Simulation summary

* Ag2CuAlS4 [I-4]: r2SCAN volume 20.6 Å³ per atom
* Hf3TaFe8 [R3m]: r2SCAN volume 14.2 Å³ per atom
* KFeP [P4/nmm]: r²SCAN+rVV10 volume 26.2 Å³ per atom
* Rb3Y2ThS6 [C2/m]: r²SCAN+rVV10 volume 27.4 Å³ per atom
* Sr3HfV2O9 [C2]: r²SCAN+U volume 12.3 Å³ per atom
* YPdGe3 [Cmmm]: r2SCAN volume 19.6 Å³ per atom
* CsPbCoCl5 [C2/c]: r²SCAN+U+rVV10 volume 32.6 Å³ per atom
* La2Ga3Si2 [C2/m]: r2SCAN volume 21.9 Å³ per atom
* Pt2ZnAl [I4/mmm]: r2SCAN volume 14.2 Å³ per atom
* PbCdMn2F8 [Cmmm]: r²SCAN+U volume 15.3 Å³ per atom
* C26H30I6N4S2 [P-1]: r²SCAN+rVV10 volume 12.2 Å³ per atom
* Tl2SrSnO6 [R3]: r2SCAN volume 14.6 Å³ per atom
* Ba2AlCrTe5 [Cmc21]: r²SCAN+rVV10 volume 33.4 Å³ per atom
* La3ScIr8 [R3m]: r2SCAN volume 18.5 Å³ per atom
* HfRhGe2 [Pbam]: r2SCAN volume 16.2 Å³ per atom; vs experiment: volume = 16.35 Å³/atom (diffraction)
* CsAuPaTe3 [Cmcm]: r²SCAN+rVV10 volume 35.5 Å³ per atom
* Ca6NiSb2 [P-62m]: r²SCAN+rVV10 volume 29.4 Å³ per atom
* Cs2EuCl4 [I4/mmm]: r²SCAN+rVV10 volume 37.8 Å³ per atom
* NaB15 [I212121]: r2SCAN volume 7.6 Å³ per atom; vs experiment: NaB15 (Imma): volume = 7.92 Å³/atom (diffraction)
* LiAgCl4 [C2/c]: r²SCAN+rVV10 volume 22.0 Å³ per atom
* Fe5Rh3 [Cmmm]: r2SCAN volume 13.0 Å³ per atom
* SrBO2(OH) [P21/c]: r2SCAN volume 11.9 Å³ per atom
* Pt5GaSn [P4/mmm]: r2SCAN volume 16.8 Å³ per atom
* La2Pt4AuSb3 [P-4m2]: r2SCAN volume 22.4 Å³ per atom